DFT results

CdSnAsSb [I2_12_12_1, no. 24]
functional: DFT (r2SCAN)
volume per atom: 31.6 A^3/atom

Al4TiO8 [C2/m]
functional: rev-vdW-DF2
direction-averaged hole mass mh (harmonic mean): 3.824 mₑ

alpha-oxygen (O), at 1.5 GPa
functional: MN15-L
max. atomic spin moment ms: 0.838 Bohr magnetons

MgZn2C3N6 [C2/m, no. 12]
functional: GW (G0W0 from PBE)
calculated band gap: 4.25 eV

copper(I) dicyanamide (CuC2N3) [Cmcm, no. 63], -2% biaxial strain in the (001) plane
functional: HSE06+D3
calculated direct gap Eg,dir: 3.969 eV

monoclinic VBiO4
functional: hybrid DFT (HSE06)
remark: without LO-TO splitting
ω_max(Γ): 857 cm^-1
lab value: highest zone-centre phonon = 831 cm⁻¹ (295 K, Raman scattering)

CuCo3Pt2 [P2/m, no. 10]
functional: DFT (r2SCAN)
lowest optical-branch frequency at the BZ center (negative for an imaginary mode): 71.50 cm^-1

Sn7Ge4Si [P3m1, no. 156]
functional: GFN1-xTB (tight binding)
elastic tensor component C44: 16.34 GPa
νH: 0.354
Vickers hardness HV from an empirical formula: 2.646 GPa
polycrystalline P-wave velocity: 3.770 km/s
transverse elastic wave velocity in the polycrystal: 1.794 km/s
Debye temperature derived from elastic moduli: 195.1 K

KAuTe [F-43m, no. 216]
functional: DFT (LDA)
E_form: -0.40 eV atom⁻¹

LiHS [Ama2]
functional: r²SCAN+D4
lowest optical-branch frequency at the BZ center (negative for an imaginary mode): 134.2 cm^-1
⟨ε∞⟩: 3.004
mean long-wavelength refractive index: 1.733

TiSi3C4 [P3m1, no. 156], +1.6% uniaxial strain along [1-100]
functional: GFN1-xTB (tight binding)
energy relative to the unstrained structure: 2.644 meV per atom
axial stress under uniaxial loading (tensile positive): 4.681 GPa

BaSrSe2O6 [R-3, no. 148], +1.5% uniaxial strain along [1-100]
functional: DFT (LDA)
calculated direct gap Eg,dir: 4.296 eV

monoclinic SiAs [C2/m], at 6 GPa
functional: rVV10
volume per atom: 20.5 A^3/atom

Sr2ScRuO6 [Fm-3m], on the lattice of Ba2ScRuO6
functional: DFT (LDA)
calculated band gap: 0.00 eV

Zr8Si3Ge [P422, no. 89]
functional: MACE-MPA-0 (machine-learned potential)
volume per atom: 19.5 A^3/atom

In3B2P2As3 [R3m, no. 160]
functional: DFT (r2SCAN)
lowest optical-branch frequency at the BZ center (negative for an imaginary mode): 35.14 cm^-1

Cr2IrAu5 [I4/mmm]
functional: hybrid DFT (HSE06)
magnetization M: 1.04 μB/atom

FeB-type manganese monoboride [Pnma, no. 62], -1% biaxial strain in the (100) plane
functional: hybrid DFT (HSE06)
average DOS within approximately ±0.2 eV of the Fermi level: 0.260 states/eV per atom
spin polarization near the Fermi level: -17.97 %
max. atomic spin moment ms: 3.305 Bohr magnetons

Li2CdPbO4 [I-42m]
functional: hybrid DFT (HSE06)
calculated direct gap Eg,dir: 2.200 eV

MgCd2HgS4 [Pm, no. 6], -1.2% uniaxial strain along [001]
functional: DFT-PBEsol
energy relative to the unstrained structure: 0.510 meV per atom
axial stress under uniaxial loading (tensile positive): -0.553 GPa

Cd4Se3Te [Pm, no. 6]
functional: PET-OMat-S+D3(BJ) (machine-learned potential)
E_form: -0.49 eV atom⁻¹

Si6C4SnGe [Cm, no. 8]
functional: hybrid DFT (HSE06)
calculated band gap: 0.00 eV

Zn2ZrO4 [Imma, no. 74]
functional: rigid-ion Morse (force field)
bulk modulus B: 161 GPa

Ir2ZnAl [P4/mmm, no. 123]
functional: HSE03
lowest optical-branch frequency at the BZ center (negative for an imaginary mode): 113.9 cm^-1

Ca4SeTe3 [Cmmm]
functional: DFT (r2SCAN)
transverse elastic wave velocity in the polycrystal: 2.605 km/s
Debye temperature derived from elastic moduli: 273.4 K

La2CuAl3 [P3m1, no. 156]
functional: DFT-PBEsol
bulk modulus B: 60 GPa

Sb3GaS4Te2 [Cm]
functional: PET-OMAD-S+D3(BJ) (machine-learned potential)
remark: doubtful: this method may have relaxed the cell to another structure than the given one
bulk modulus B: 52 GPa

In3Al3N2As4 [P3m1, no. 156]
functional: rMS-RPBEl
volume per atom: 21.4 A^3/atom

TaMo4N5 [Amm2]
functional: DFT-PBEsol
bulk modulus B: 374 GPa

CsKRb2Te2 [P-3m1, no. 164]
functional: DFT-PBEsol
E_form: -0.96 eV atom⁻¹

KRbIn2As2O [Cm, no. 8], +2.25% shear strain between [010] and [100]
functional: hybrid DFT (HSE06)
calculated direct gap Eg,dir: 1.453 eV
energy relative to the unstrained structure: 0.829 meV per atom
τ: 0.433 GPa

CaB2ZrS3O3 [P1, no. 1]
functional: DFT (r2SCAN)
E_form: -2.18 eV atom⁻¹